First-principles data

## Sc₄In₂O₉ (P3̄c1)
PBE0 results
high-frequency dielectric constant ε_∞: 4.02
frequency of the lowest Γ-point optical mode: 88 1/cm
highest Γ-point phonon frequency including LO–TO splitting: 703 1/cm

## Zn₂InCr₃S₈ (R3̄m)
HSE06, on the structure from r2SCAN results
high-frequency dielectric constant ε_∞: 7.13

## Al₃VO₆ (R3)
HSE06, on the structure from r2SCAN+U results
high-frequency dielectric constant ε_∞: 3.54

## K₂Cd(CO₃)₂ (R3̄m)
DFT-r2SCAN results
high-frequency dielectric constant ε_∞: 2.65
frequency of the lowest Γ-point optical mode: 70 1/cm
highest Γ-point phonon frequency including LO–TO splitting: 1548 1/cm
average polar-mode frequency ⟨ω⟩: 159 1/cm

## CaAl2O4 (P21/m)
DFT-r2SCAN results
high-frequency dielectric constant ε_∞: 3.08

## Zn₂CoTeO₆ (C2/c)
PBEsol+U, on the structure from r2SCAN+U results
high-frequency dielectric constant ε_∞: 4.57

## Zn3MnS4 (P3m1)
HSE06, on the structure from r2SCAN results
high-frequency dielectric constant ε_∞: 5.12

## dibismuth tritelluride (C2/m)
DFT-r2SCAN results
high-frequency dielectric constant ε_∞: 23.59
experimental value: Bi2Te3 (R-3m): electronic permittivity = 50 (single crystal, along c, infrared optics)

## CoAl₃O₆ (R3)
DFT-r2SCAN results
high-frequency dielectric constant ε_∞: 4.14
frequency of the lowest Γ-point optical mode: 312 1/cm
highest Γ-point phonon frequency including LO–TO splitting: 839 1/cm
average polar-mode frequency ⟨ω⟩: 495 1/cm

## Ba3Lu4O9 (R3)
DFT-r2SCAN results
high-frequency dielectric constant ε_∞: 4.03

## samarium monoaluminate (Pnma)
DFT-r2SCAN results
high-frequency dielectric constant ε_∞: 4.09
frequency of the lowest Γ-point optical mode: 83 1/cm
highest Γ-point phonon frequency including LO–TO splitting: 760 1/cm
average polar-mode frequency ⟨ω⟩: 229 1/cm

## TlCr(SO4)2 (C2/m)
HSE06, on the structure from r2SCAN+U results
high-frequency dielectric constant ε_∞: 2.94

## La₃BiO₇ (Cmcm)
r2SCANh results
high-frequency dielectric constant ε_∞: 4.30
frequency of the lowest Γ-point optical mode: 63 1/cm
highest Γ-point phonon frequency including LO–TO splitting: 670 1/cm

## SrCaGa4O8 (Imm2)
DFT-r2SCAN results
high-frequency dielectric constant ε_∞: 3.28
frequency of the lowest Γ-point optical mode: 65 1/cm
highest Γ-point phonon frequency including LO–TO splitting: 816 1/cm
average polar-mode frequency ⟨ω⟩: 100 1/cm

## Ga₂GeTe (I4̄2d)
DFT-r2SCAN results
high-frequency dielectric constant ε_∞: 13.82
frequency of the lowest Γ-point optical mode: 61 1/cm
highest Γ-point phonon frequency including LO–TO splitting: 295 1/cm
average polar-mode frequency ⟨ω⟩: 163 1/cm

## Cs2ZnTiS4 (Fddd)
HSEsol results
high-frequency dielectric constant ε_∞: 3.69
frequency of the lowest Γ-point optical mode: 19 1/cm
highest Γ-point phonon frequency including LO–TO splitting: 484 1/cm